First-principles data

hafnium titanate (HfTiO4) [No. 119], +1% uniaxial deformation along [001]
functional: PET-OMAD-S (machine-learned potential)
lowest Γ-point phonon frequency excluding acoustic modes (imaginary reported as negative): -73.39 cm⁻¹

AgInAsCl [No. 156], -2% (0001) biaxial strain
functional: PET-MAD-S 1.6 (machine-learned potential)
lowest Γ-point phonon frequency excluding acoustic modes (imaginary reported as negative): 22.69 cm⁻¹

GeBi2Te4, nanosheet, +0.5% in-plane biaxial strain
functional: PET-OMAD-S (machine-learned potential)
lowest Γ-point phonon frequency excluding acoustic modes (imaginary reported as negative): 29.00 cm⁻¹

ScCu2AlO4 [No. 164], fixed ScCu2GaO4 cell
functional: DFT-PBE
lowest Γ-point phonon frequency excluding acoustic modes (imaginary reported as negative): 66.16 cm⁻¹
mean clamped-ion dielectric constant: 5.580
directionally averaged long-wavelength refractive index: 2.362
refractive index difference n_e − n_o: -0.200

cubic tungsten trioxide, -0.75% (001) biaxial strain
functional: PET-OMat-S (machine-learned potential)
lowest Γ-point phonon frequency excluding acoustic modes (imaginary reported as negative): -25.51 cm⁻¹

cubic strontium titanate [No. 221], fixed BaTiO3 cell
functional: PET-OMat-S+D3(BJ) (machine-learned potential)
lowest Γ-point phonon frequency excluding acoustic modes (imaginary reported as negative): -222.9 cm⁻¹

BiSbSeTe2 [R3m]
functional: PET-MAD-S 1.6+D3(BJ) (machine-learned potential)
lowest Γ-point phonon frequency excluding acoustic modes (imaginary reported as negative): 40.20 cm⁻¹

AsI3 [R-3], at 4 GPa
functional: r²SCAN+D3(BJ)
lowest Γ-point phonon frequency excluding acoustic modes (imaginary reported as negative): 53.88 cm⁻¹

Ba2IrO4 [No. 139], +3% [100] uniaxial strain, lateral dimensions fixed
functional: DFT (LDA)
lowest Γ-point phonon frequency excluding acoustic modes (imaginary reported as negative): 94.18 cm⁻¹

MoTe4Br, nanosheet, uniaxial strain ε_yy = +1%, y in-plane and ⊥ shortest lattice vector
functional: SevenNet-0 (machine-learned potential)
lowest Γ-point phonon frequency excluding acoustic modes (imaginary reported as negative): 23.68 cm⁻¹

Mg6S5Se [P3m1]
functional: DFT-PBEsol
lowest Γ-point phonon frequency excluding acoustic modes (imaginary reported as negative): 37.37 cm⁻¹
mean clamped-ion dielectric constant: 4.230
directionally averaged long-wavelength refractive index: 2.057
refractive index difference n_e − n_o: 0.004

LaBiGa2O6 [No. 164]
functional: DFT-PBE
lowest Γ-point phonon frequency excluding acoustic modes (imaginary reported as negative): 59.38 cm⁻¹

aluminum arsenide (AlAs), +4.5% uniaxial deformation along [001]
functional: DFT-PBE
lowest Γ-point phonon frequency excluding acoustic modes (imaginary reported as negative): 336.9 cm⁻¹
mean clamped-ion dielectric constant: 9.826
experiment: unstrained AlAs (F-43m): electronic permittivity 8.16 (300 K)

matlockite-type barium hydride bromide
functional: DFT-PBE
lowest Γ-point phonon frequency excluding acoustic modes (imaginary reported as negative): 68.04 cm⁻¹
mean clamped-ion dielectric constant: 3.899
directionally averaged long-wavelength refractive index: 1.975
refractive index difference n_e − n_o: -0.010

K2SbNbO6 [No. 25]
functional: DFT-PBEsol
lowest Γ-point phonon frequency excluding acoustic modes (imaginary reported as negative): -103.1 cm⁻¹

lutetium tantalate (LuTaO4) [No. 115]
functional: DFT-PBEsol
lowest Γ-point phonon frequency excluding acoustic modes (imaginary reported as negative): -144.8 cm⁻¹
mean clamped-ion dielectric constant: 5.832
experiment: LuTaO4 (M'-type fergusonite, P2/a, P2/c): electronic permittivity 4.18 (ceramic, 300 K, infrared reflectivity fit)